formula	symmetry	system	experimental value	method	heat of formation [eV/atom]
tetragonal spinel CuMn2O4	-	-	-	r²SCAN+U	-1.65
Y0.875Ca0.125TiO3	Pnma	configurationally random alloy	-	r²SCAN+U	-3.58
V0.5Zr0.5N	Fm-3m	configurationally random alloy	-	r²SCAN	-1.56
Sc3Pd12Sn	P4/mmm	-	-	r²SCAN	-0.78
Mo0.5Nb0.5Se2	R3m	configurationally random alloy	-	r²SCAN+rVV10	-0.87
D024 HfPd3	P63/mmc	-	formation enthalpy = -354 kJ/mol, or -0.917 eV per atom	r²SCAN	-0.88
Bi2FeAl3O9	Pbam	configurationally random alloy	-	r²SCAN+U	-2.45
Ca2NiO4	I4/mmm	-	-	r²SCAN	-2.23
MnPd0.75Ni0.25	P4/mmm	configurationally random alloy	-	r²SCAN	-0.45
HgS0.238Te0.762	P3221	random alloy	-	r²SCAN+rVV10	-0.15
BaNb2O6	Pbam	-	-	r²SCAN	-3.12
Ba6Pd2Ge	Fmmm	-	-	r²SCAN+rVV10	-0.42